formula & space group & system & experiment & theory & remark & result \\
\hline
LaSb$_2$ & Cmce & - & - & PET-OMAD-S (machine-learned potential) & - & mean atomic volume 29.5 Å3/atom \\
MnBi2Te4 & - & sheet & - & DFT (LDA) & - & IP 5.01 eV \\
fluorite CaF$_2$(111) slab & - & 15.6 Å film & - & DFT-PBEsol & - & E$_{vac}$ − E$_{CBM}$ 1.26 eV \\
AlCu(001) slab & C2/m & 13.0 Å film & - & rVV10 & - & average DOS within approximately ±0.2 eV of the Fermi level 0.265 states/eV per atom \\
Hf$_3$ZrNb$_2$N$_6$ & P3m1 & O substituting for N (ON) (site 2 of 6), 1 in 18 & - & DFT-PBE & - & substitutional energy -1.20 eV \\
PtNiSi & F-43m & - & - & DFT-PBEsol & - & average DOS within approximately ±0.2 eV of the Fermi level 0.505 states/eV per atom; ⟨v$_F$⟩ 5.627 10⁵ m/s \\
SbVC$_2$ & R3m & 2D sheet, 1 layer & - & hybrid DFT (HSE06) & doubtful: the step to a band edge, which was taken from another method's bands, may not hold here & E$_{vac}$ − E$_{CBM}$ 5.25 eV \\
Al$_4$PAs$_2$Sb & Pmm2 & Se substituting for P (SeP), 1 in 4 & - & DFT-PBEsol & doubtful & total spin magnetic moment of the cell 0.259 Bohr magnetons; largest local spin magnetic moment μ$_{spin}$ 0.005 Bohr magnetons \\
ZrPtS$_2$Se$_2$ & Pm & 2D sheet, 1 layer & - & DFT (LDA) & doubtful & E$_{vac}$ − E$_{CBM}$ 5.51 eV \\
AuAg(11-20) slab & R-3m & 4.4 Å film & - & SevenNet-0 (machine-learned potential) & - & specific surface energy 0.90 J/m2 \\
SeS2 & C2 & - & - & PET-OMat-S+D3(BJ) (machine-learned potential) & - & isotropic shear modulus μ (Hill approximation) 12.22 GPa; isotropic Young's modulus in the Voigt–Reuss–Hill (VRH) scheme 29.91 GPa; Poisson's ratio (Voigt–Reuss–Hill average) 0.223 \\
YTaO$_4$(010) slab & P2/c & 10.7 Å film & - & PBE0@PBE & - & E$_{vac}$ − E$_{CBM}$ 2.30 eV \\
monoclinic HfO$_2$ & P2$_1$/c & - & smallest direct gap 5.61 eV (monoclinic, powder, 300 K, diffuse reflectance) & PBE0@PBE & - & computed smallest direct gap 6.647 eV \\
tetragonal PbTiO3 & P4mm & - & - & r²SCANh & - & computed maximum gap around the Fermi energy 2.767 eV; computed E$_{gap}$ (HOMO-LUMO) 2.767 eV \\
NiClI & R3m & - & - & HSE03 & - & net magnetization 0.67 μB per atom \\
SnSiGe2 & Pmm2 & neutral Li interstitial, 32-atom cell, from the pure elements & - & PET-OMAD-S (machine-learned potential) & - & E$_{form}$ -0.31 eV \\